Nb4O5 in #137, Hf-on-Nb substitution (Hf_{Nb}), 1 in 16 by DFT (r2SCAN) (remark: doubtful) => substitution energy E_sub -1.34 eV
hexagonal InGaO3 in #194, Al-on-Ga substitution (Al_{Ga}), 7.14% Al by hybrid DFT (HSE06) => a 3.312 Å, length of lattice vector c 12.03 Å, average of the 5 shortest interatomic distances from the doping site 1.874 Å, lattice volume change on a per-atom basis -0.418 %
C38-type MnAlGe by DFT (PBEsol) => N(E) within ~0.4 eV of E_F 0.566 states/eV per atom, spin polarization ratio near the Fermi energy -39.47 %, maximum spin magnetic moment on a single atom 1.803 μ_B; vs experimental value: ordered moment 1.4 μB (powder, for Mn, neutron diffraction)
SrNbNO2 in I4cm, (100) surface, 5.5 Å film by DFT (r2SCAN) => surface energy per unit area 1.12 J m-2
BaAg2 in #191 by r2SCAN+SOC => N(E) within ~0.2 eV of E_F 0.384 states/eV per atom, mean Fermi velocity ⟨v_F⟩ 6.088 10⁵ m/s
Nb2WSi6 in #21 by WC => calculated E_g 0.00 eV
V2SiN2S2 in #187, neutral Si antisite on the S site (Si_{S}), 28-atom cell by DFT (r2SCAN) (remark: doubtful: the moment doesn't fit the electron count, so bands are partly filled on this k-mesh) => total magnetic moment per cell 1.128 μ_B, maximum spin magnetic moment on a single atom 0.247 μ_B
Y3As2Bi in P-3m1, (10-10) surface, 7.2 Å film by DFT (r2SCAN) => electron affinity (EA) 3.63 eV